Calculated properties

DFT-r2SCAN predicts that a (101)-oriented L10 PtNi surface has an adsorption energy of whole H2O in r2SCAN of -0.51 eV.
DFT-r2SCAN predicts that Sc$_3$LaSe$_6$ (No. 11) has a magnetic moment of 0.0 μB per atom.
DFT-r2SCAN predicts that Ni$_4$LuSi (No. 65) has a volume of 13 Å³ per atom.
DFT-r2SCAN predicts that FeMnAs (No. 216) (elements: metals) has an energy of the cheapest swap of two unlike atoms of 0.35 eV.
r²SCAN+rVV10 gives Sn$_2$TeS (No. 11) a shear modulus of 17 GPa and a Young's modulus of 43 GPa.
DFT-r2SCAN predicts that a neutral Sn vacancy in La4RhSn4 (C2/m) has a change of the net moment by a vacancy of 0.50 μB.
DFT-r2SCAN predicts that TiCa$_4$Ge$_3$O$_{12}$ (No. 148) has a density of 4.38 g/cm³, an energy above competing phases of 82 meV/atom and a cohesive energy of 5.62 eV/atom.
rev-vdW-DF2 gives the (0001) surface of Zr2N3H2 (R-3m) a work function of 2.8 eV.
r²SCAN+rVV10 gives BaTeS$_3$ (No. 11) a formation energy of -1.1 eV per atom.
DFT-HSE06 gives Al$_3$MgLiP$_4$ (No. 31) a calculated least direct gap of 2.65 eV.
In the lab, ZrSiO4 (I41/amd) shows a bulk modulus of 224.9 GPa (zircon, single crystal, 300 K, single-crystal X-ray diffraction in diamond-anvil cell). DFT-r2SCAN gives ZrSiO$_4$ (No. 141) a bulk modulus of 226 GPa.
DFT-r2SCAN gives a (112)-oriented Ti$_2$Zr$_3$Si$_3$ surface (No. 42) a surface energy of 1.9 J/m².
DFT-r2SCAN gives KCuU2V2O12 (Pc) a volume of 16 Å³ per atom.
DFT-r2SCAN predicts that Mg$_4$Ca$_3$Si$_4$ (No. 71) has a magnetic moment of 0.0 μB per atom.
DFT-HSE06 gives Ti$_2$La$_2$SiO$_9$ (No. 12) a complexity factor of the electrons in HSE06 of 5.4, an electron mass in HSE06, in the lightest direction of 0.78 mₑ, a least vertical distance from the electrons' band to the next, near its edge, in HSE06 of 0.34 eV, an assured complexity factor of the electrons in HSE06 of 4.8, an assured density-of-states mass of the electrons in HSE06 of 5.96 mₑ and a least vertical distance from the electrons' band to the next, near its edge, in HSE06, up to 5 eV of 0.34 eV.
G0W0 from r²SCAN (with r²SCAN's spin-orbit coupling added) predicts that chalcopyrite AlLiTe$_2$ has a calculated least direct gap by G0W0 with spin-orbit coupling of 3.53 eV and a calculated excess of the least direct gap over the band gap by G0W0 with spin-orbit coupling of 0.00 eV.
DFT-r2SCAN predicts that Cr$_4$C$_3$N (No. 25) has a formation energy of -0.1 eV per atom.
DFT-r2SCAN predicts that Sn$_2$GaCo$_3$Ta$_3$ (No. 44) has a shear modulus of 82 GPa and a Young's modulus of 214 GPa.
DFT-r2SCAN gives Li2Zn2S3 (P42/nmc) a shear modulus of 34 GPa and a Young's modulus of 86 GPa.
r²SCAN+U predicts that Ni$_3$O$_5$B (No. 55) has a largest atomic moment of 1.72 μB, a magnetisation of 0.43 T, a size of the spin polarisation at Fermi level of 100 % and a lead of parallel spins over the best other order of -9 meV per magnetic atom.
DFT-r2SCAN predicts that SmCo2P2 (I4/mmm) has a volume of 14 Å³ per atom.
DFT-HSE06 predicts that Ag$_2$Si$_2$O$_5$ (No. 37) has a calculated band gap of 2.8 eV.
In the lab, As2Se3 (amorphous) shows a density of 4.6 g/cm³. In the lab, As2Se3 (phase not stated) shows a cohesive energy of 2.93 eV per atom (heats of formation). r²SCAN+rVV10 gives As2Se3 (P21/m) a density of 5.37 g/cm³, an energy above competing phases of 29 meV/atom and a cohesive energy of 2.95 eV/atom.
derived from HSE06, and from the study of self-trapping (r²SCAN, with the carrier's self-interaction removed), with any spin-orbit correction predicts that Al$_8$InNa$_6$Rb$_{17}$F$_{48}$ (No. 71) has a calculated band gap, with any spin-orbit shift, less the depth of the self-trapped hole's level of 1.89 eV.